CoH6C4O6 (P2_1/c) by the RPA on the spins' coupling (on r²SCAN+U's orbitals) (remark: too small to rank the orders) => energy of antiparallel relative to parallel spins in the random phase approximation -4 meV per magnetic atom
CsCrV2O7 (P2/c) by DFT (r2SCAN) (remark: the magnetic order is undecided) => highest magnetic moment on any atom 2.32 μ_B, saturation magnetization 0.24 T, magnetic energy difference ΔE = E_other − E_FM (lowest-energy other order) 0.0 meV per magnetic atom
MgCo4(TeO3)4Br2 (C2/c) by r²SCAN+U+rVV10 => modulus of rigidity (G) 24 GPa, Young's modulus E 61 GPa
(10-12)-oriented Ti2Ni3Zn surface (P-3m1) by DFT (r2SCAN) => specific surface energy 2.10 J m-2
Lu2Cu(SO4)2(TeO3)2 (P-1) by r²SCAN+rVV10 => modulus of rigidity (G) 28 GPa, Young's modulus E 72 GPa
calcium nitride chloride (R-3m) by r²SCAN+rVV10 => modulus of rigidity (G) 46 GPa, Young's modulus E 112 GPa
Tl2GeS3 (P-1) by HSE06, with r²SCAN's spin-orbit correction => calculated band gap E_g in the photovoltaic cell 2.13 eV; vs experiment: band gap 2.3 eV
aluminum oxide (R-3) by hybrid DFT (HSE06) => calculated VBM–CBM gap 7.32 eV; vs experiment: Al2O3 (phase not stated): band gap 8.8 eV
BaBe(PO4)F (Cc) by DFT (r2SCAN) => atomic volume 12.4 Å^3/atom; vs experiment: BaBe(PO4)F (P1): volume 12.49 Å³/atom (diffraction)
Fe3Ga3Si2 (P-1) by DFT (r2SCAN) => bulk elastic modulus 132 GPa
CaY2BeO5 (Pnma), (011) surface by DFT (r2SCAN) => specific surface energy 1.17 J m-2
wollastonite-type calcium metagermanate by hybrid DFT (HSE06) => calculated VBM–CBM gap 5.43 eV
(102)-oriented Ca5Si3F surface (I4/mcm) by DFT (r2SCAN) => specific surface energy 0.80 J m-2
cesium dodecahydro-closo-dodecaborate (Fm-3) by hybrid DFT (HSE06) => calculated VBM–CBM gap 6.47 eV
ordered Hg0.5Cd0.5Se0.5S0.5 (R3m) by hybrid DFT (HSE06) => calculated VBM–CBM gap 0.74 eV
Zr5Sn3S (P6_3/mcm) by DFT (r2SCAN) => calculated VBM–CBM gap 0.00 eV
Sc5ZrCo4 (Cm) by DFT (r2SCAN) => modulus of rigidity (G) 33 GPa, Young's modulus E 86 GPa
(310)-oriented orthorhombic bismuth metasilicate surface (Cmc2_1) by DFT (r2SCAN) => ionization potential (IP) 6.10 eV
copper ditelluride (C2/m) by r²SCAN+rVV10 => atomic volume 23.9 Å^3/atom
ferrous oxide (C2/c) by G0W0@HSE06 => minimum spin-conserving direct band gap (HSE06+G0W0) 2.39 eV, energy separation between spin-up and spin-down conduction band minima from one-shot GW on HSE06 0.00 eV, E_g (G0W0/HSE06) 2.39 eV, VBM exchange splitting ΔE_ex (G₀W₀/HSE06) 0.00 eV
(110)-oriented Y5Al3C4 surface (P4/mbm) by DFT (r2SCAN) => work function φ 3.59 eV
Ag2ZnSiTe4 (I-4) by DFT (r2SCAN) => calculated VBM–CBM gap 1.08 eV
(100)-oriented PbSnTe2 surface (P4/mmm) by r²SCAN+rVV10 => specific surface energy 0.43 J m-2
olivine-type lithium manganese arsenate by r²SCAN+U => E_form -1.95 eV/atom